Relaxed structures from a DFT study of interstitial P in GeSi (F-43m); ordered model

They can include metastable forms, forms that only their symmetry keeps from distorting, and reference structures, such as a clean host or a free molecule. Many lattices were held, and may come from another functional.

A supercell with the defect (32 Ge, 1 P and 32 Si atoms, charge -1), relaxed in r2SCAN:
65
Lattice="0 11.1066 0 -11.1066 0 0 0 0 11.1066" pbc="T T T"
Ge -8.298 2.817 0.006
Ge -2.786 8.317 0.002
Ge -8.328 8.221 0.051
Ge -0.188 11.026 0.162
Si -9.726 1.364 1.33
Si -4.174 1.394 1.35
Si -6.959 9.721 1.344
Si -6.929 4.205 1.393
Si -1.382 4.152 1.378
Si -9.73 6.895 1.414
Si -4.169 6.94 1.387
Si -1.522 9.673 1.521
Ge -8.336 0.005 2.74
Ge -2.843 0.033 2.814
Ge -11.082 2.772 2.755
Ge -5.543 2.785 2.753
Ge -2.769 5.547 2.767
Ge -8.317 5.574 2.776
Ge -0.012 8.302 2.793
Ge -5.557 8.353 2.752
Si -6.939 1.391 4.128
Si -1.396 1.407 4.146
Si -9.723 4.22 4.109
Si -6.927 6.952 4.147
Si -9.713 9.716 4.137
Si -4.153 4.159 4.16
Si -1.391 6.923 4.185
Si -4.175 9.727 4.159
Ge -8.312 2.876 5.436
Ge -0.003 0.004 5.504
Ge -5.537 5.565 5.541
Ge -8.336 8.312 5.524
Ge -2.772 8.346 5.546
Ge -5.534 11.105 5.52
Ge -2.765 2.782 5.562
Ge 0 5.537 5.564
Si -9.7 1.489 6.746
Si -4.173 1.404 6.938
Si -6.916 4.167 6.923
Si -9.711 6.938 6.933
Si -4.142 6.942 6.939
Si -6.868 9.645 6.853
Si -1.377 9.741 6.928
Si -1.354 4.131 6.972
Ge -7.904 0.399 7.77
Ge -2.78 0.008 8.314
Ge -11.045 2.707 8.342
Ge -8.32 5.543 8.308
Ge -2.725 5.577 8.323
Ge -5.539 8.312 8.339
Ge -0.005 8.326 8.303
Ge -5.484 2.848 8.359
P -9.045 0.307 9.731
Si -1.375 1.341 9.73
Si -6.892 1.438 9.692
Si -9.698 4.161 9.712
Si -4.095 4.224 9.712
Si -6.937 6.915 9.709
Si -1.37 6.955 9.713
Si -4.15 9.716 9.71
Si -9.944 9.49 10.009
Ge -2.759 2.776 11.08
Ge -11.104 5.539 11.09
Ge -5.528 5.556 11.099
Ge -5.554 11.105 11.063

A supercell with the defect (108 Ge, 1 P and 108 Si atoms, charge -1), relaxed in r2SCAN:
217
Lattice="0 16.6599 0 -16.6599 0 0 0 0 16.6599" pbc="T T T"
Ge -5.558 0.001 0.001
Ge -13.857 2.818 0.029
Ge -11.087 5.572 0.001
Ge -13.883 8.325 0
Ge -8.321 8.329 -0.001
Ge -2.78 8.32 0
Ge -11.102 11.096 0
Ge -5.564 11.095 0.003
Ge -0.01 11.092 0.009
Ge -2.806 13.865 0.019
Ge -13.887 13.756 0.09
Ge -0.191 16.575 0.182
Si -15.288 1.363 1.353
Si -9.731 1.389 1.364
Si -4.172 1.386 1.394
Si -12.486 4.213 1.407
Si -6.942 4.165 1.387
Si -1.384 4.15 1.389
Si -15.276 6.934 1.386
Si -4.167 6.933 1.391
Si -9.712 6.952 1.39
Si -12.5 9.713 1.394
Si -6.947 9.714 1.394
Si -1.4 9.707 1.393
Si -9.724 12.494 1.389
Si -4.189 12.478 1.397
Si -12.516 15.264 1.37
Si -6.951 15.271 1.386
Si -15.293 12.423 1.46
Si -1.537 15.218 1.539
Ge -8.344 0.008 2.763
Ge -16.649 2.761 2.773
Ge -11.109 2.785 2.764
Ge -5.556 2.779 2.775
Ge -2.775 5.543 2.771
Ge -13.883 5.572 2.793
Ge -8.329 5.555 2.772
Ge -11.105 8.331 2.778
Ge -5.555 8.325 2.778
Ge -0.004 8.321 2.775
Ge -13.887 11.067 2.82
Ge -8.336 11.105 2.778
Ge -2.786 11.099 2.782
Ge -11.118 13.89 2.766
Ge -5.569 13.882 2.782
Ge -0.022 13.856 2.813
Ge -13.899 16.658 2.758
Ge -2.863 0.006 2.864
Si -12.503 1.386 4.145
Si -6.951 1.387 4.157
Si -1.398 1.392 4.173
Si -15.277 4.165 4.162
Si -9.716 4.162 4.157
Si -4.168 4.162 4.164
Si -6.944 6.938 4.167
Si -1.394 6.935 4.163
Si -12.496 6.951 4.174
Si -15.281 9.695 4.184
Si -9.722 9.718 4.168
Si -4.171 9.711 4.171
Si -12.496 12.493 4.166
Si -6.951 12.491 4.169
Si -1.404 12.472 4.193
Si -15.278 15.269 4.162
Si -9.724 15.271 4.156
Si -4.22 15.262 4.217
Ge -11.11 0.005 5.54
Ge -13.882 2.777 5.542
Ge -8.326 2.783 5.546
Ge -11.1 5.554 5.544
Ge -0.001 5.555 5.55
Ge -13.886 13.883 5.549
Ge -5.587 0.006 5.571
Ge -0.004 -0.001 5.551
Ge -2.783 2.78 5.556
Ge -5.553 5.552 5.554
Ge -13.88 8.335 5.554
Ge -8.33 8.33 5.553
Ge -2.777 8.325 5.556
Ge -11.106 11.108 5.553
Ge -5.556 11.106 5.556
Ge -0.007 11.089 5.568
Ge -8.335 13.887 5.551
Ge -2.791 13.877 5.567
Si -15.273 1.391 6.934
Si -9.714 1.391 6.926
Si -4.179 1.39 6.938
Si -12.492 4.168 6.927
Si -6.94 4.164 6.943
Si -1.394 4.169 6.938
Si -9.717 6.939 6.941
Si -4.166 6.939 6.945
Si -15.277 6.964 6.921
Si -12.494 9.715 6.938
Si -6.944 9.717 6.944
Si -15.274 12.488 6.937
Si -9.719 12.494 6.939
Si -12.494 15.273 6.933
Si -6.947 15.269 6.945
Si -1.393 15.27 6.941
Si -1.395 9.708 6.957
Si -4.172 12.489 6.955
Ge -13.878 0.006 8.32
Ge -8.313 0.011 8.309
Ge -2.787 0.005 8.317
Ge -11.097 2.781 8.314
Ge -5.55 2.781 8.336
Ge 0 2.788 8.318
Ge -13.873 5.601 8.278
Ge -8.327 5.553 8.331
Ge -2.774 5.555 8.334
Ge -11.101 8.334 8.328
Ge -5.552 8.33 8.332
Ge -0.001 8.325 8.338
Ge -13.883 11.096 8.317
Ge -8.327 11.112 8.33
Ge -2.779 11.104 8.34
Ge -11.103 13.885 8.32
Ge -5.555 13.886 8.337
Ge 0 13.878 8.323
Si -15.277 4.248 9.638
Si -12.486 1.399 9.7
Si -6.941 1.392 9.72
Si -1.4 1.391 9.699
Si -9.716 4.165 9.719
Si -4.157 4.164 9.724
Si -12.489 6.946 9.713
Si -6.939 6.94 9.72
Si -1.39 6.939 9.731
Si -15.271 9.718 9.72
Si -9.713 9.722 9.717
Si -4.167 9.716 9.727
Si -12.494 12.477 9.695
Si -6.941 12.495 9.725
Si -1.386 12.495 9.723
Si -15.268 15.266 9.702
Si -9.68 15.272 9.673
Si -4.161 15.274 9.721
Ge -13.87 2.9 10.98
Ge -11.05 16.652 11.045
Ge -5.552 0.001 11.106
Ge -0.006 0.001 11.067
Ge -8.333 2.775 11.114
Ge -2.765 2.778 11.112
Ge -0.002 5.549 11.11
Ge -11.101 5.559 11.108
Ge -5.547 5.553 11.107
Ge -13.883 8.327 11.104
Ge -8.321 8.337 11.104
Ge -2.777 8.331 11.113
Ge -11.107 11.106 11.103
Ge -5.547 11.112 11.111
Ge 0.001 11.105 11.111
Ge -13.89 13.85 11.075
Ge -8.331 13.887 11.105
Ge -2.763 13.893 11.113
Si -15.258 1.501 12.285
Si -12.407 15.194 12.373
Si -9.734 1.398 12.503
Si -4.161 1.387 12.494
Si -1.356 4.129 12.519
Si -12.48 4.164 12.494
Si -6.937 4.168 12.496
Si -15.269 6.937 12.494
Si -9.708 6.95 12.492
Si -4.156 6.933 12.501
Si -12.494 9.714 12.491
Si -6.932 9.718 12.498
Si -1.39 9.718 12.503
Si -15.271 12.491 12.501
Si -9.72 12.491 12.497
Si -4.158 12.5 12.5
Si -6.943 15.274 12.496
Si -1.375 15.289 12.5
Ge -13.439 0.41 13.27
Ge -8.334 0.007 13.876
Ge -2.779 -0.001 13.888
Ge -16.599 2.707 13.897
Ge -11.067 2.822 13.93
Ge -5.55 2.776 13.883
Ge -13.877 5.549 13.878
Ge -2.762 5.536 13.878
Ge -8.29 5.594 13.881
Ge -11.104 8.33 13.882
Ge -5.534 8.336 13.882
Ge -0.001 8.322 13.885
Ge -13.887 11.094 13.881
Ge -8.327 11.103 13.88
Ge -2.783 11.103 13.894
Ge -11.107 13.872 13.895
Ge -5.555 13.883 13.885
Ge -0.017 13.865 13.882
P -14.604 0.304 15.23
Si -1.372 1.337 15.295
Si -12.484 1.403 15.272
Si -6.946 1.391 15.27
Si -15.253 4.157 15.277
Si -9.666 4.226 15.269
Si -4.157 4.156 15.275
Si -12.492 6.939 15.27
Si -1.39 6.931 15.274
Si -6.914 6.96 15.273
Si -15.277 9.711 15.276
Si -9.713 9.712 15.272
Si -4.164 9.716 15.279
Si -12.502 12.47 15.275
Si -6.943 12.488 15.272
Si -1.403 12.485 15.283
Si -9.713 15.269 15.268
Si -4.169 15.268 15.278
Si -15.492 15.038 15.59
Ge -11.113 16.646 16.636
Ge -8.329 2.791 16.653
Ge -2.766 2.76 16.653
Ge -16.658 5.539 16.652
Ge -5.547 5.548 16.657
Ge -8.332 13.877 16.655

A supercell with the defect (32 Ge, 1 P and 32 Si atoms, charge -1), relaxed in HSE06 with r2SCAN's correction to the forces for the k-mesh:
65
Lattice="0 11.0927 0 -11.0927 0 0 0 0 11.0927" pbc="T T T"
Ge -5.539 5.542 0
Ge -8.36 8.185 0.048
Ge -2.792 8.302 0.009
Ge -0.25 10.994 0.18
Si -9.712 1.328 1.282
Si -6.994 9.727 1.294
Si -4.172 1.381 1.368
Si -1.384 4.137 1.384
Si -6.936 4.171 1.389
Si -9.723 6.861 1.444
Si -4.182 6.931 1.389
Si -1.553 9.641 1.558
Ge -8.34 0.005 2.727
Ge -11.048 2.751 2.734
Ge -5.578 8.368 2.718
Ge -2.85 0.03 2.849
Ge -5.542 2.775 2.757
Ge -8.311 5.539 2.8
Ge -2.772 5.541 2.758
Ge -0.015 8.284 2.805
Si -6.946 1.38 4.125
Si -1.371 1.405 4.147
Si -9.718 4.181 4.131
Si -6.922 6.96 4.136
Si -9.706 9.705 4.138
Si -4.151 4.155 4.153
Si -1.402 6.905 4.188
Si -4.207 9.714 4.166
Ge -11.077 0.006 5.525
Ge -5.552 0.009 5.529
Ge -8.306 2.839 5.461
Ge -2.745 2.785 5.541
Ge -5.527 5.577 5.52
Ge -8.326 8.319 5.532
Ge -2.789 8.333 5.535
Ge -0.004 5.521 5.563
Si -9.659 1.454 6.817
Si -4.152 1.409 6.911
Si -6.91 4.183 6.896
Si -9.708 6.928 6.922
Si -4.139 6.928 6.942
Si -6.865 9.649 6.887
Si -1.396 9.725 6.909
Si -1.35 4.114 6.977
Ge -7.944 0.324 7.96
Ge -2.788 0.005 8.3
Ge -5.407 2.921 8.287
Ge -8.319 5.533 8.293
Ge -2.716 5.568 8.319
Ge -5.534 8.293 8.342
Ge -0.049 8.291 8.272
Ge -11.035 2.692 8.355
Si -6.767 1.54 9.617
Si -1.394 1.329 9.725
Si -9.694 4.155 9.703
Si -4.08 4.235 9.713
Si -6.946 6.896 9.703
Si -1.377 6.937 9.709
Si -4.153 9.703 9.705
P -9.078 0.187 9.879
Si -10.052 9.394 10.037
Ge -5.557 0.024 11.031
Ge -8.287 2.781 11.057
Ge -2.767 2.765 11.075
Ge -0.001 5.529 11.088

A supercell with the defect (32 Ge, 1 P and 32 Si atoms, charge -1), relaxed in PBEsol with r2SCAN's correction to the forces for the k-mesh:
65
Lattice="0 11.1205 0 -11.1205 0 0 0 0 11.1205" pbc="T T T"
Ge -8.307 8.3 0.027
Ge -2.784 8.314 0.018
Ge -0.1 11.048 0.11
Ge -5.515 11.053 0.067
Ge -8.339 2.893 0.156
Si -9.757 1.366 1.396
Si -4.175 1.399 1.387
Si -1.404 4.15 1.386
Si -9.753 6.945 1.363
Si -4.176 6.921 1.395
Si -6.958 9.7 1.435
Si -6.927 4.252 1.48
Si -1.473 9.698 1.477
Ge -8.35 0.001 2.793
Ge -2.82 0.023 2.789
Ge -5.57 2.768 2.802
Ge -0.023 2.771 2.784
Ge -2.789 5.533 2.794
Ge -8.349 5.648 2.777
Ge -5.554 8.304 2.797
Ge -0.021 8.303 2.788
Si -9.774 4.263 4.084
Si -4.141 9.701 4.14
Si -6.96 1.376 4.198
Si -1.449 1.4 4.17
Si -4.177 4.144 4.198
Si -6.954 6.942 4.205
Si -1.403 6.921 4.195
Si -9.744 9.701 4.155
Ge -8.395 2.893 5.426
Ge -5.525 11.04 5.512
Ge -0.076 11.084 5.478
Ge -2.812 2.762 5.617
Ge -5.579 5.523 5.59
Ge -0.033 5.532 5.583
Ge -8.366 8.304 5.554
Ge -2.783 8.324 5.569
Si -9.809 1.45 6.694
Si -6.903 9.618 6.882
Si -4.229 1.339 6.964
Si -6.994 4.12 6.955
Si -1.381 4.119 7.002
Si -9.746 6.925 6.958
Si -4.166 6.916 6.959
Si -1.401 9.727 6.958
Ge -7.727 0.616 7.476
Ge -11.07 2.689 8.343
Ge -8.346 5.545 8.345
Ge -11.09 8.369 8.334
Ge -2.789 11.117 8.348
Ge -5.654 2.691 8.378
Ge -2.762 5.552 8.358
Ge -5.548 8.303 8.352
P -8.963 0.563 9.476
Si -9.715 4.133 9.737
Si -4.18 4.14 9.708
Si -6.942 6.917 9.738
Si -1.371 6.961 9.731
Si -4.16 9.702 9.735
Si -1.379 1.34 9.756
Si -9.773 9.671 9.88
Si -6.954 1.411 10.021
Ge -2.778 2.772 11.1
Ge -5.538 5.535 11.119
Ge -0.007 5.53 11.102
